Computed values

Ni₄In₃Al₃ in P2/m
functional: DFT (PBE)
formation energy: -0.36 eV/atom

Y₂TaNbO₈ in C2
functional: DFT (PBE)
mean electron effective mass: 3.28 m_e

BiInSe₂Te, 2D slab
functional: DFT (PBE)
mean in-plane Young's modulus of the sheet: 36.53 N/m

ZnP₂O₆ in Cc, +2% biaxial strain in the (001) plane
functional: DFT (PBEsol)
lattice constant a: 7.834 Å
lattice constant b: 7.817 Å
lattice constant c: 16.27 Å
density: 2.979 g/cm³
mean distance to the nearest neighbour: 1.566 Å
shortest distance from O to its first shell of neighbours: 1.491 Å
lab value: ZnP2O6 (Cc): a = 7.635, b = 7.608, c = 16.335 Å (single crystal, 293 K, single-crystal X-ray diffraction, on the paper's own axes); unstrained ZnP2O6 (amorphous): density 2.88 g/cm³ (melt-quenched glass)

AlZnInO4 in R3m, on the lattice of ScZnInO4
functional: DFT (PBE)
mean electron effective mass: 0.20 m_e

WMo₇N₈ in P6̄m2
functional: DFT (PBE)
lattice constant a: 2.859 Å
lattice constant c: 22.83 Å
density: 9.941 g/cm³
mean distance to the nearest neighbour: 2.161 Å
shortest distance from W to its first shell of neighbours: 2.138 Å
longest distance from W to its first shell of neighbours: 2.138 Å

Ga₄Te₂SeS in P3m1
functional: PBEsol+D3
remark: doubtful: the gap is so narrow that the bands may be inverted
mean electron effective mass: 0.09 m_e

wurtzite GaAs in P63mc
functional: DFT-LDA
elastic Debye temperature: 335.1 K
lab value: GaAs (zinc blende, F-43m): Debye temperature 348 K (from elastic constants)